Computed values

With MACE-MPA-0 (machine-learned potential), we obtain for monoclinic SnSiO₄ (P2) (remark: without LO-TO splitting) a top zone-centre optical mode of 1113 cm^-1. Calculations on a freestanding sheet of Hf₃S₄Se₂ (uniaxial ΔL/L0 = +1% along the in-plane direction orthogonal to a shortest lattice vector) with PBE0@PBE yield a conduction band minimum below the vacuum level of 4.34 eV. Calculations on tetragonal Mn₆Cd₂CN (P4/mmm) with SevenNet-0 (machine-learned potential) yield a heat of formation of -0.04 eV atom⁻¹. Calculations on WFeCo3Cu3 (P-4m2) with DFT-PBEsol yield a heat of formation of 0.16 eV atom⁻¹. When Ba0.5Sr0.5TiO3 (alloy, Pm-3m) is measured, the electronic permittivity is 5.37 (298 K, square of refractive index, film deposited at 0% OMR, refractive index squared) and the refractive index is 2.37 (film, at 600 nm, 298 K). Calculations on tetragonal BST50 (BaSrTi₂O₆) (P4mm) (+3% biaxial strain in (001), no Poisson relaxation) with DFT-PBEsol yield a lowest q = 0 optical phonon frequency ν_opt (minus sign if imaginary) of -240.5 cm^-1, a mean high-frequency relative permittivity of 6.316, a static refractive index n(0) averaged over directions of 2.513 and a Δn (ne − no) of -0.079. In the lab, Mg0.25Zn0.75O (alloy, wurtzite, P63mc) shows a band gap of 3.8 eV (film, 300 K, optical absorption). With DFT-r2SCAN, we obtain for MgZn3O4 (P3m1) (-2% biaxial strain in the (0001) plane) a calculated minimum direct energy gap of 1.655 eV. With DFT-PBE, we obtain for cubic Y₁₂Co₆Pb (Im-3) a highest spin moment of any atom of 0.000 Bohr magnetons. With PET-OMat-S (machine-learned potential), we obtain for rhombohedral GaAlO₃ (R3) (+1% equibiaxial strain in (0001)) a volume per atom of 10.1 Å3/atom. With DFT-PBE, we obtain for monoclinic Ge₃SiO₈ (C2) (+0.8% equibiaxial strain in (010)) a unit-cell parameter a of 7.263 Å, a b-axis length of 7.170 Å, a unit-cell edge length c of 7.261 Å, a ρ of 3.285 g/cm3, a mean nearest-neighbour distance of 1.709 Å and a minimum distance from Si to its nearest neighbors of 1.635 Å. Calculations on tetragonal SnHfO₄ (P-42₁m) ([110] axis strained uniaxially by -3%) with DFT-r2SCAN yield a calculated minimum direct energy gap of 3.476 eV. In the lab, CaFeOS (P63mc) at ambient pressure shows a volume of 17.29 Å³/atom (293 K, diffraction). Calculations on orthorhombic CaFeOS (Cmc2₁) (pressurized to 8 GPa) with DFT-PBE yield a volume per atom of 15.3 Å3/atom. Calculations on orthorhombic GeZrO₄ (Cmmm) with DFT-PBEsol yield an effective mass of electrons of 0.37 mₑ. Calculations on orthorhombic HfZr₃S₈ (Pmmm) with DFT-PBEsol yield an electronic DOS in a window of about ±0.4 eV centered on the Fermi energy of 0.251 states/eV per atom. With DFT-PBE, we obtain for tetragonal LiPb₂LaTi₄O₁₂ (I4/mmm) a calculated minimum direct energy gap of 2.064 eV. With DFT (LDA), we obtain for hexagonal BaPbH₄ (P-6m2) a volume per atom of 13.6 Å3/atom. Calculations on cubic Ag₂NiSn (Fm-3m) with DFT (LDA) yield a heat of formation of 0.13 eV atom⁻¹. Calculations on trigonal Al₃Sb₂As (P3m1) with PET-MAD-S 1.6 (machine-learned potential) (remark: without LO-TO splitting) yield a top zone-centre optical mode of 355 cm^-1. With DFT-PBE, we obtain for orthorhombic Ba₂BiTaO₆ (Pmm2) an effective mass of electrons of 1.04 mₑ. With DFT (LDA), we obtain for monoclinic ZrPtS₂Se₂ (C2/m) (+0.5% equibiaxial strain in (100)) a strain energy Es of 0.387 meV atom⁻¹ and an average in-plane stress (tensile positive) of 0.593 GPa. Calculations on tetragonal ditungsten nitride (W₂N) (I4₁/amd) (at the lattice parameters of Ti₂N) with DFT (LDA) yield a mean nearest-neighbour distance of 2.041 Å and an average nearest-neighbor distance at the 3-coordinate W site of 2.111 Å. Calculations on Sr4Co2O7 (Cmce) with PBE+U yield a net magnetization of 0.31 μB per atom. Calculations on cubic BaAl₂ (Fd-3m) (at the lattice parameters of CaAl₂) with SevenNet-l3i5 (machine-learned potential) yield a longitudinal wave velocity of the polycrystalline aggregate of 5.351 km/s, a speed of sound (shear waves, polycrystal) of 2.293 km/s and a Debye temperature derived from elastic moduli of 277.5 K. Calculations on hexagonal HfTiN₂ (P-6m2) with PET-MAD-S 1.6 (machine-learned potential) yield a lowest q = 0 optical phonon frequency ν_opt (minus sign if imaginary) of 197.6 cm^-1. Calculations on rhombohedral Al₆ScInN₈ (R-3m) (+1% equibiaxial strain in (0001)) with DFT-PBE yield a volume per atom of 9.6 Å3/atom.